NiCu₂GeO₄ (P2/m, no. 10) by r2SCAN+U -> V/N 10.8 Å³ per atom
Ga₂Cu₃Sc (P3̄m1, no. 164) by r2SCAN -> ratio of the second-largest to the largest principal plasma energy 0.90, total solar absorptance of a smooth, flat surface 32 %, daylight transmittance at a film thickness of 10 nm 41 %, localised surface plasmon Q factor (−ε1/ε2) for 633 nm light 1.12, reflectance R at λ = 633 nm 69 %, reflectance contrast between polarisations at 633 nm 10 points
ordered In₀.₂₅Al₀.₇₅P (I4̄2m, no. 121) by ensemble Monte Carlo (on r2SCAN's valleys corrected by HSE06) -> electron drift velocity vd at E = 100 kV/cm 1.25 10⁷ cm/s
chalcopyrite zinc tin arsenide (I4̄2d, no. 122), spin-paired calculation by r2SCAN+rVV10 -> V/N 25.0 Å³ per atom; vs measured: ZnSnAs2 (I-42d): volume = 25.04 Å³/atom (diffraction)
CdBe4Te5 (I-4m2) by r2SCAN+rVV10 -> calculated density 5.28 g/cc, decomposition energy ΔEd (compound minus competing phases) 34 meV atom⁻¹, cohesion energy 3.36 eV/atom
Heusler CuAuZn2 (Fm-3m) by r2SCAN -> computed energy gap 0.00 eV
ThAsH (P6₃/mmc, no. 194) by r2SCAN -> modulus of rigidity 73 GPa, Young's modulus of elasticity 179 GPa
GaSiPN₄ (R3, no. 146) by r2SCAN -> V/N 10.8 Å³ per atom
(010) Ta₂AgKSi₄O₁₄ surface (Pc, no. 7) by r2SCAN -> VBM depth below vacuum 6.63 eV
ZnRh2O4 (Fd-3m) by r2SCAN -> V/N 11.1 Å³ per atom; vs measured: volume = 11.12 Å³/atom (diffraction)
(011̄5) Al₂H₃F₃ surface (R32, no. 155) by r2SCAN -> E_surf 0.79 J m-2
c-zirconium(IV) nitride (I4̄3d, no. 220) by r2SCAN with the gap of HSE06, with independent particles -> film k at 248 nm 1.75, film refractive index at 248 nm 3.46
Rh₃BiS₆ (P3̄1c, no. 163), temperature: 900, bands: hse06, carriers: holes, doping: 19 by phonons at Γ and the response to a field (r2SCAN) -> ε_static as supplied to AMSET 30.5, ħω_po 15 meV
InZr₂C MAX phase by PBEsol -> calculated density 7.17 g/cc, decomposition energy ΔEd (compound minus competing phases) -43 meV atom⁻¹, density of states at the Fermi level 0.27 per eV per atom; vs measured: density = 7.1 g/cm³
TaCrTb₂O₇ (P4₁22, no. 91) by r2SCAN+U (remark: 4f moments left out; the magnetic order is undecided) -> total magnetic moment per atom 0.27 μB per atom
BiDySbAsSe₆ (P2₁/m, no. 11) by r2SCAN+rVV10 (remark: 4f moments left out) -> total magnetic moment per atom 0.00 μB per atom
GaCrB₂O₆ (R3̄, no. 148), temperature: 300, grain: 20, mass of: Ga, mass: 27.0 by Boltzmann equation in r2SCAN, with Ga's mass set to 27 -> r²SCAN BTE mode-averaged phonon linewidth normalized by frequency at 300 K with mass substitution on one element 0.64 %, relative coherence contribution to the lattice thermal conductivity at 300 K (BTE, r2SCAN, one element's mass changed) 1.00 %, four-phonon scattering fraction for heat-carrying modes at 300 K from the Boltzmann transport equation with r2SCAN and an altered atomic mass for one element 2.9 %, mean free path above which phonons carry half of the heat at 300 K (Boltzmann transport equation, r²SCAN, altered mass for one element) 49.2 nm
W₅Sr₃N₁₂ (I4₁32, no. 214) by r2SCAN -> V/N 14.0 Å³ per atom
AgBTe₂ (I4̄2d, no. 122) by HSE06+D3 -> total magnetic moment per atom 0.00 μB per atom
PtI2 (Cmce) by r2SCAN -> bulk modulus B 8 GPa
nickel orthosilicate (Fd3̄m, no. 227), temperature: 300 by Boltzmann equation in PET-OMat, on a structure that the potential relaxed and DFT didn't -> orientationally averaged κph at T = 300 K from the BTE with MLIP force constants 25.10 W/mK, κL along the highest-κL direction (BTE, MLIP, 300 K) 25.10 W/mK, smallest eigenvalue of κ_lat (ML potential, phonon BTE, T = 300 K) 25.10 W/mK, anisotropy factor κ_lat(max)/κ_lat(min) at T = 300 K from the BTE with MLIP force constants 1.00, mean lattice contribution to the thermal conductivity at 300 K with all elements monoisotopic (Boltzmann equation, machine-learnt potential) 25.72 W/mK, MLIP-BTE average phonon linewidth normalized by frequency at 300 K 1.06 %
K6CaCl8 (Fm-3m) by a fit to the RPA's screening (on r2SCAN's bands) -> range-separation parameter μ 1.25 Å⁻¹
ordered In₀.₅Ga₀.₂₅Al₀.₂₅Se (P3m1, no. 156) by r2SCAN -> r2SCAN electronic dielectric constant 6.37
Re₂MoTi (Fm3̄m, no. 225), wavelength: 633, thickness: 10 by PBEsol -> b* 0.0, C* (CIE L*C*h) 1, total solar absorptance of a smooth, flat surface 35 %, daylight transmittance at a film thickness of 10 nm 15 %, hyperbolic bandwidth 0.00 eV, reflectance contrast between polarisations at 633 nm 0 points
silica (P6₁, no. 169) by r2SCAN -> hydrostatic piezoelectric coefficient dh 1.1 pC/N, lowest eigenvalue of the piezoelectric strain tensor d_3jk (field along polar axis 3) -0.8 pC/N, max. piezoelectric shear coefficient d_shear 1.6 pC/N, k²_max (thickness-shear mode) 0.5 %
(111̄) PdBa₄As₂ surface (Cc, no. 9) by r2SCAN+rVV10 (remark: may be polar) -> E_surf 0.70 J m-2
ordered Mg₀.₅Cd₀.₅SiAsP (P1, no. 1), carriers: holes by full matrix elements in PBEsol, on HSE06's bands -> hole mobility μh (full matrix elements) 290 cm² V⁻¹ s⁻¹
galena (lead sulfide) (Fm3̄m, no. 225) by HSEsol -> formation energy per atom -0.56 eV/atom; vs measured: formation enthalpy = -99 kJ/mol (298 K)
CsTlAg2Mn6Te8 (Pmc21), temperature: 300 by Boltzmann equation in r2SCAN+rVV10 (remark: without scattering by spins) -> isotropically averaged lattice contribution to the thermal conductivity at 300 K (vdW-corrected r2SCAN) 0.33 W/mK, lattice thermal conductivity along the least conductive direction at 300 K (BTE, r2SCAN) 0.15 W/mK, lattice thermal conductivity anisotropy ratio κ_max/κ_min at 300 K (BTE, r2SCAN) 2.95
(112) NiCr surface (P4/mmm, no. 123) by r2SCAN -> E_vac − EF 3.97 eV
xenon difluoride (I4/mmm, no. 139) by r2SCAN+rVV10 -> calculated density 4.65 g/cc, decomposition energy ΔEd (compound minus competing phases) -22 meV atom⁻¹, cohesion energy 1.29 eV/atom; vs measured: density = 4.32 g/cm³ (body-centred tetragonal, 298 K)
LiK₂AsO₄ (P2₁2₁2₁, no. 19), temperature: 300 by Boltzmann equation in r2SCAN -> r2SCAN BTE lattice thermal conductivity at 300 K, averaged over x, y and z 0.82 W/mK, lattice thermal conductivity along the least conductive direction at 300 K (BTE, r2SCAN) 0.65 W/mK, lattice thermal conductivity anisotropy ratio κ_max/κ_min at 300 K (BTE, r2SCAN) 1.41, mean relative phonon linewidth at 300 K (BTE, r2SCAN) 6.40 %, off-diagonal share of the lattice thermal conductivity at 300 K from r2SCAN Boltzmann transport 48.00 %